Calculated properties

Q: What does r2SCAN+D3(BJ) give for trigonal SSnTe (P3m1) (remark: doubtful)?
A: The atomic volume is 27.5 Å^3/atom.

Task: estimate the BEEF-vdW result for tetragonal HgLiPS4 (I-4).
Answer: atomic volume 24.5 Å^3/atom

Q: What does mBEEF give for orthorhombic Co4Ir2MoTa (Amm2)?
A: The atomic volume is 12.6 Å^3/atom.

Q: What does rSCAN give for hexagonal SnTa (P63/mmc)?
A: The atomic volume is 27.3 Å^3/atom.

Task: estimate the LDA result for trigonal Ga2LaMgNi2 (P-3m1) (under biaxial strain of +1.6% in the (0001) plane).
Answer: atomic volume 17.4 Å^3/atom

Q: What does r2SCAN+D3(BJ) give for trigonal HfSe6Zr2 (P-31c) (under biaxial strain of +2% in the (0001) plane)?
A: The atomic volume is 26.2 Å^3/atom.

Q: What does PBEsol give for Ca3WO6 (Fm-3m) (at 3 GPa)?
A: The atomic volume is 13.3 Å^3/atom.
In the lab, Ca3WO6 (P21/c) at ambient pressure shows a volume of 12.91 Å³/atom (diffraction).

Q: What does HSE06 give for hexagonal CuGeLa (P-6m2)?
A: The atomic volume is 22.2 Å^3/atom.

Q: What does r²SCAN give for Fr2ZnCdAs2 (P-6m2) (+1.5% biaxial strain in the (0001) plane)?
A: The atomic volume is 35.1 Å^3/atom.

Q: What does MACE-MPA-0 (machine-learned potential) give for rhombohedral BiC3LuN6 (R3)?
A: The atomic volume is 16.1 Å^3/atom.

Task: estimate the rev-vdW-DF2 result for TaSe2 (R-3m) (+2.4% uniaxial strain along [1-100]).
Answer: atomic volume 22.6 Å^3/atom
In the lab, unstrained TaSe2 (P63/mmc) shows a volume of 21.58 Å³/atom (diffraction).

Q: What does r²SCAN give for Mo16AgAu (C2/m) (+1.6% uniaxial strain along [100])?
A: The atomic volume is 16.0 Å^3/atom.

Q: What does SevenNet-0 (machine-learned potential) give for NiAs-type titanium monosulphide?
A: The atomic volume is 14.9 Å^3/atom.
In the lab, it shows a volume of 15.18 Å³/atom (diffraction).

Q: What does vdW-DF-C09 give for tetragonal AgLa2LiO2S2 (P-4m2)?
A: The atomic volume is 17.7 Å^3/atom.

Task: estimate the r2SCAN+rVV10 result for monoclinic HfSSe7Sn3 (Cm) (uniaxial strain ε = -0.5% along [010]).
Answer: atomic volume 25.8 Å^3/atom

Task: estimate the PET-OMat-S (machine-learned potential) result for tetragonal MnPt2Ta (I4/mmm).
Answer: atomic volume 15.3 Å^3/atom

Task: estimate the PBEsol result for hexagonal BCo6Ga2 (P-62m) (FM state).
Answer: atomic volume 10.6 Å^3/atom

Q: What does HSE06 give for cubic Hf5N8Sn (F-43m)?
A: The atomic volume is 13.2 Å^3/atom.

Task: estimate the r²SCAN result for Ti5WFe4 (P4/mmm) (at 4 GPa).
Answer: atomic volume 13.1 Å^3/atom

Q: What does PET-OMAD-S+D3(BJ) (machine-learned potential) give for trigonal AlGa3Se3Te (P3m1) (under 1 GPa)?
A: The atomic volume is 23.7 Å^3/atom.

Task: estimate the PBEsol result for rhombohedral Al4InP4Sb (R3m).
Answer: atomic volume 23.0 Å^3/atom

Task: estimate the PBEsol result for Ag5Si (Amm2) (+3% uniaxial strain along [100]).
Answer: atomic volume 16.5 Å^3/atom

Task: estimate the SOGGA result for rhombohedral Al3In4P6Sb (R3m).
Answer: atomic volume 24.1 Å^3/atom

Q: What does LDA give for trigonal Hg2S3Zn (P-3m1)?
A: The atomic volume is 18.4 Å^3/atom.

Task: estimate the PET-MAD-S 1.6 (machine-learned potential) result for orthorhombic AsRhS (Pmn21).
Answer: atomic volume 16.8 Å^3/atom

Task: estimate the r²SCAN result for orthorhombic La2LiMgRu2Si4 (C222) (under biaxial strain of -1.5% in the (001) plane).
Answer: atomic volume 18.1 Å^3/atom

Task: estimate the PET-OMat-S+D3(BJ) (machine-learned potential) result for KC2N2I (C2/m) (+2% uniaxial strain along [010]).
Answer: atomic volume 24.5 Å^3/atom

Task: estimate the PET-MAD-S 1.6 (machine-learned potential) result for Pb2NbN3 (C2/c).
Answer: atomic volume 18.3 Å^3/atom

Task: estimate the TM result for cubic Ba2FeO6Pb (Fm-3m) (under 6 GPa) (remark: not the ground state).
Answer: atomic volume 13.4 Å^3/atom

Task: estimate the r2SCAN+D3(BJ) result for monoclinic Br4LiY (P2/m) (uniaxial strain ε = +2% along [010]).
Answer: atomic volume 29.3 Å^3/atom

Q: What does rVV10 give for monoclinic Br7ClNb2 (Cm)?
A: The atomic volume is 28.4 Å^3/atom.

Task: estimate the r²SCAN result for tetragonal Cu2EuGa2 (P4/nmm).
Answer: atomic volume 17.9 Å^3/atom